rhombohedral NiGe(BO3)2 (R-3, No. 148) | r2SCAN+U, with HSE06's ε∞ | highest vibration at Γ, with the longitudinal shift: 1425 cm⁻¹ | largest principal refractive index: 1.89
tetragonal InSnBi (I41md, No. 109) | r2SCAN+rVV10 | width of the hyperbolic range of photon energy: 0.00 eV | chroma C*: 2 | lightness L*: 73.4 | redness a*: 2 | yellowness b*: -2 | least plasma energy over polarisations: 1.70 eV
tetragonal SrIr2Sn2 (P4/nmm, No. 129) | r2SCAN+rVV10 | energy of formation: -0.52 eV/atom
orthorhombic Ti3Si4 (Cmcm, No. 63) | r2SCAN, from the optical spectrum | plasma energy of the free electrons: 2.89 eV
tetragonal HfPd5Ge (P4/mmm, No. 123) | DFT-r2SCAN | volume: 16.0 Å³/atom
monoclinic GeSi2O6 (C2, No. 5) | DFT-r2SCAN | mean linear thermal expansion at 300 K in the full quasi-harmonic approximation by r2SCAN: 7.8 10⁻⁶/K | share of the positive part of the expansion at 300 K that modes with a negative Grüneisen parameter cancel, by r2SCAN: 3 %
triclinic Hf7ZrO16 (P1, No. 1) | DFT-HSE06 | calculated band gap with spin-orbit coupling: 5.88 eV
tetragonal Pr5Sn3 (I4/mcm, No. 140) | DFT-r2SCAN | density: 6.89 g/cm³ | energy above competing phases: -24 meV/atom | states at Fermi level: 0.78 per eV per atom
Zr9TiIn2 (P4/mmm) | DFT-r2SCAN | density: 6.84 g/cm³ | energy above competing phases: 31 meV/atom | cohesive energy: 5.23 eV/atom | states at Fermi level: 0.89 per eV per atom
trigonal Bi2FeO6 (P321, No. 150) | PBEsol+DMFT at 600 K with no U on the anions | daylight transmittance of a metal's 10 nm film by DMFT: 65 % | weight of the conductivity under 0.5 eV by DMFT, as a share of the bands': 48 % | solar absorptance of a metal's flat surface by DMFT: 71 % | absorption coefficient at 633 nm by DMFT: 21.5 per μm | reflectance at 633 nm by DMFT: 23 % | gap of the paramagnet in DMFT's optics: 0.0 eV
rock-salt YS (Fm-3m) | DFT-r2SCAN | density: 4.76 g/cm³ | energy above competing phases: -28 meV/atom | cohesive energy: 5.80 eV/atom | states at Fermi level: 0.45 per eV per atom; vs lab value: density = 4.95 g/cm³
orthorhombic Ca5Ga6O14 (Cmc21, No. 36) | PBE0 | calculated least direct gap: 5.63 eV | calculated band gap with spin-orbit coupling: 5.63 eV | density: 4.10 g/cm³ | energy above competing phases: -2 meV/atom
tetragonal Sc2O (I41/amd, No. 141) | DFT-PBEsol | volume: 15.1 Å³/atom
HfTi2N (Cmmm) | DFT-r2SCAN | net moment: 0.00 μB/atom
1T-silicon ditelluride | r2SCAN, from the Fermi surface | mean plasma frequency in r2SCAN: 3.60 eV
Y2GaP (Cmcm), temperature: 300 | Boltzmann equation in PET-MAD, on a structure that the potential relaxed and DFT didn't (remark: without scattering by electrons; metallic, and in good metals electrons carry most of the heat; the lattice part leaves out scattering by electrons, so may be too high) | mean lattice thermal conductivity at 300 K by the Boltzmann equation in a learned potential: 8.05 W/(m K) | lattice thermal conductivity in its best direction at 300 K by the Boltzmann equation in a learned potential: 10.81 W/(m K) | lattice thermal conductivity in its worst direction at 300 K by the Boltzmann equation in a learned potential: 3.67 W/(m K) | ratio of the best direction's lattice thermal conductivity to the worst's at 300 K by the Boltzmann equation in a learned potential: 2.94 | mean lattice thermal conductivity with one isotope of each element at 300 K by the Boltzmann equation in a learned potential: 8.11 W/(m K) | lattice thermal conductivity along a at 300 K by the Boltzmann equation in a learned potential: 9.67 W/(m K)
rhombohedral LiCa2Al3 (R-3m, No. 166) | DFT-r2SCAN | calculated band gap: 0.00 eV
cubic MgNi2Sb (Fm-3m, No. 225) | r2SCAN+rVV10 | volume: 14.1 Å³/atom; vs lab value: volume = 13.84 Å³/atom (diffraction)
trigonal V2Mn3Al (02-21) (P-3m1, No. 164) | DFT-r2SCAN | work function: 3.72 eV
Mg2ZnAs2 (P3m1), temperature: 900, carriers: electrons, doping: 19 | strained cells' stresses (r2SCAN+rVV10) | longitudinal modulus, as AMSET was given it: 108 GPa
Magnéli phase V8O15 | r2SCAN+U | energy of formation: -2.48 eV/atom; vs lab value: formation enthalpy = -5526.2 kJ/mol (298 K)
orthorhombic CaMg4Ir (Pmma, No. 51) | DFT-r2SCAN | shear modulus: 25 GPa | Young's modulus: 64 GPa
wurtzite-derived Mg2SbN3 (Cmc21, No. 36) | Kwant, on bands from HSE06 with spin-orbit coupling | peak forward tunnelling current: -0.69 log₁₀ of A/cm² | tunnelling resistance at zero bias: -1 log₁₀ of Ω cm² | tunnelling current at a reverse bias of 0.3 V: 1.5 log₁₀ of A/cm²
Mn3Pt7 (C2/m), (001) surface | DFT-r2SCAN | work function: 4.76 eV
CuGa2AsTe2 (I-4m2) | strained cells' stresses (r2SCAN+rVV10) | longitudinal modulus, as AMSET was given it: 115 GPa
rhombohedral ScFe6Ge4 (R-3m, No. 166) | DFT-r2SCAN | net moment: 0.00 μB/atom
jeppeite (potassium hexatitanate) (C2/m, No. 12) | BSE on r2SCAN | linear dichroism of the O K edge: 4.19 Mb | depth of the O K edge's first peak under the conduction band by the Bethe-Salpeter equation: 1.3 eV
Mg6SeS5 (C2/m) | DFT-HSE06 | lattice thermal conductivity along a at 300 K by the Boltzmann equation in HSE06: 6.02 W/(m K) | lattice thermal conductivity along b at 300 K by the Boltzmann equation in HSE06: 5.67 W/(m K) | lattice thermal conductivity along c at 300 K by the Boltzmann equation in HSE06: 6.07 W/(m K) | free path beyond which half of the heat is carried at 300 K by the Boltzmann equation in HSE06: 38.1 nm | mean lattice thermal conductivity with one isotope of each element at 300 K by the Boltzmann equation in HSE06: 5.92 W/(m K) | share of the heat-carrying phonons' scattering that is by four-phonon collisions at 300 K by the Boltzmann equation in HSE06: 10.4 %
β-Ti3Au (Pm-3n, No. 223) | DFT-r2SCAN | mean absorption of a small sphere in water from 400 to 700 nm: 18.5 μm² per μm³
monoclinic Na5NbO5 (C2/c, No. 15) | DFT-HSE06 | calculated least direct gap: 4.18 eV
alpha-MoSi2 (I4/mmm), (101) surface | DFT-r2SCAN | work function: 5.07 eV; vs lab value: MoSi2 (I4/mmm): work function = 4.73 eV
orthorhombic Mn3Zn11 (012) (Immm, No. 71) | DFT-r2SCAN | surface energy: 1.14 J/m2